Computed values

cobalt dioxide (CoO2) [I41/amd, no. 141] | r²SCAN+U | volume: 10.2 Å³ per atom [measured: CoO2 (Cm): volume 10.12 Å³/atom (diffraction)]
manganese tungstate (MnWO4) [P2/c, no. 13] | HSE06 | formation energy: -2.16 eV per atom [measured: formation enthalpy -1305 kJ/mol (powder, 298.15 K)]
CaNiO2 [R-3m] | r²SCAN | density: 4.92 g/cm³ | energy above competing phases: 59 meV/atom | cohesive energy: 5.24 eV/atom
ordered Bi2Te1.5Se1.5 [P-3m1, no. 164] | r²SCAN+rVV10 | volume: 32.6 Å³ per atom
BeB2C2 [Pm, no. 6] | r²SCAN | volume: 7.9 Å³ per atom
HfCs2O3 [Cmcm, no. 63] | r²SCAN+rVV10 | density: 6.48 g/cm³ | energy above competing phases: -82 meV/atom | cohesive energy: 5.56 eV/atom
LiMnAs [Fddd] | r²SCAN | net magnetic moment: 0.00 μB per atom
SnHf2S6 [P-3m1, no. 164] | GGA-PBE | volume: 26.8 Å³ per atom
VCsF3 [R-3m, no. 166] | HSE06 | calculated band gap: 3.99 eV
Co2Y3Ge3 [Cmcm, no. 63] | r²SCAN | formation energy: -0.73 eV per atom
MnAgCl3 [R-3, no. 148] | r²SCAN+U | formation energy: -1.23 eV per atom
BaP2N4 [F-43m, no. 216] | r²SCAN | formation energy: -0.87 eV per atom
SnCs4SeCl4 [C2/m, no. 12] | HSE06 | calculated least direct gap: 2.20 eV
RhRuMnSb [F-43m, no. 216] | r²SCAN | largest atomic moment: 3.92 μB | magnetisation: 0.96 T | size of the spin polarisation at Fermi level: 94 % | lead of parallel spins over the best other order: 137 meV per magnetic atom
MoMn2CaBa4O12 [R3m, no. 160] | r²SCAN+U | formation energy: -2.72 eV per atom
BCAO (BaCo2(AsO4)2) [R-3, no. 148] | r²SCAN (remark: the magnetic order is undecided) | net magnetic moment: 0.46 μB per atom